DFT results

According to PBE, cubic Al$_5$AuS$_8$ (#216) has a volume of 18.8 Å³ per atom.
At the r2SCAN level, monoclinic CSW (#12) (under 10 GPa) shows a volume of 11.4 Å³ per atom.
According to PET-OMat-S (machine-learned potential), orthorhombic tridymite (SiO2) (C2221) (+1% uniaxial strain along [010]) has a volume of 15.7 Å³ per atom. When unstrained SiO2 (C2221) is measured, the volume is 15.08 Å³/atom (diffraction).
At the GFN1-xTB (tight binding) level, rhombohedral As$_3$GaIn$_4$P$_2$ (#160) (biaxial ε$_∥$ = +1%, (11$\bar{2}$0) plane) shows a volume of 26.5 Å³ per atom.
At the rigid-ion Morse (force field) level, hexagonal BaTiO3 (P63/mmc) shows a volume of 13.3 Å³ per atom. As measured, it has a volume of 13.21 Å³/atom (296 K, diffraction).
According to PBE, orthorhombic hafnium(IV) oxide (#29) has a volume of 11.1 Å³ per atom. Measurements on HfO2 (P21/c) find a volume of 11.53 Å³/atom (diffraction).
According to vdW-DF-cx, tetragonal CNZr$_2$ (#123) (+2.25% axial strain in the [100] direction) has a volume of 12.5 Å³ per atom.
At the PBE level, rhombohedral Li$_4$Mg$_2$PbSn (#166) (-3% axial strain in the [0001] direction) shows a volume of 18.7 Å³ per atom.
According to GFN1-xTB (tight binding), orthorhombic GeSi$_5$Sn$_2$ (#35) has a volume of 23.6 Å³ per atom.
According to PBE+U, orthorhombic CuNa$_3$O$_4$V (#63) has a volume of 14.2 Å³ per atom.
At the PBEsol level, rhombohedral Li$_2$Si (#166) shows a volume of 16.6 Å³ per atom.
At the PBE level, tetragonal Al$_4$CuRu (#129) (biaxial ε$_∥$ = +1%, (001) plane) shows a volume of 16.7 Å³ per atom.